Within PET-OMAD-S (machine-learned potential), HfTa₂C₃ (Immm, no. 71) is found to have a shear modulus (VRH average) of 162.1 GPa, a VRH Young's modulus of 408.2 GPa, a VRH Poisson's ratio of 0.259, a polycrystalline P-wave velocity of 5.943 km s⁻¹, a polycrystalline shear wave velocity of 3.388 km s⁻¹ and a Debye temperature from elastic constants of 499.6 K. Sn₂Ni₃Sb₂ (Cm, no. 8) was studied in SevenNet-0 (machine-learned potential), where its shear modulus (VRH average) equals 16.68 GPa and its VRH Young's modulus equals 47.08 GPa. ordered In₀.₅Ga₁.₅NSb (R3m, no. 160) was studied in PET-MAD-S 1.6 (machine-learned potential), where its shear modulus (VRH average) equals 22.40 GPa, its VRH Young's modulus equals 60.87 GPa, its elastic stiffness coefficient c11 equals 88.95 GPa, its elastic stiffness coefficient c12 equals 58.84 GPa, its elastic stiffness coefficient c13 equals 53.54 GPa and its elastic stiffness coefficient c33 equals 148.7 GPa. In the lab, Rb2SnBr6 (Fm-3m) shows a C11 of 19 GPa (Brillouin scattering / ultrasonics), a C12 of 10.4 GPa (Brillouin scattering / ultrasonics) and a C44 of 8.4 GPa (Brillouin scattering / ultrasonics). Within PBE, vacancy-ordered double perovskite rubidium hexabromostannate (Fm-3m, no. 225) is found to have a shear modulus (VRH average) of 4.68 GPa, a VRH Young's modulus of 12.04 GPa, an elastic stiffness coefficient c11 of 13.68 GPa, an elastic stiffness coefficient c12 of 7.23 GPa and an elastic stiffness coefficient c44 of 6.01 GPa. 2H-copper gallium oxide (P6₃/mmc, no. 194) was studied in LDA, where its shear modulus (VRH average) equals 54.74 GPa, its VRH Young's modulus equals 148.6 GPa, its elastic stiffness coefficient c11 equals 248.2 GPa, its elastic stiffness coefficient c12 equals 88.90 GPa and its elastic stiffness coefficient c13 equals 114.3 GPa. Within PBE+D3(BJ), Au₂SO₄ (gold(I) sulfate) (Fddd, no. 70) is found to have a shear modulus (VRH average) of 10.62 GPa, a VRH Young's modulus of 29.42 GPa and a VRH Poisson's ratio of 0.385. CuPt-ordered In₀.₅Ga₀.₅Sb (R3m, no. 160) was studied in PBEsol, where its shear modulus (VRH average) equals 23.49 GPa, its VRH Young's modulus equals 60.25 GPa, its elastic stiffness coefficient c11 equals 79.52 GPa, its elastic stiffness coefficient c12 equals 30.63 GPa, its elastic stiffness coefficient c13 equals 26.57 GPa and its elastic stiffness coefficient c33 equals 89.25 GPa. ordered Cd₁.₅Mg₀.₅CoO₃ (P31m, no. 157) was studied in PET-OMat-S (machine-learned potential) (remark: not the ground state), where its shear modulus (VRH average) equals 26.57 GPa, its VRH Young's modulus equals 73.40 GPa, its elastic stiffness coefficient c11 equals 132.9 GPa, its elastic stiffness coefficient c12 equals 84.26 GPa, its elastic stiffness coefficient c13 equals 80.74 GPa and its elastic stiffness coefficient c33 equals 177.9 GPa.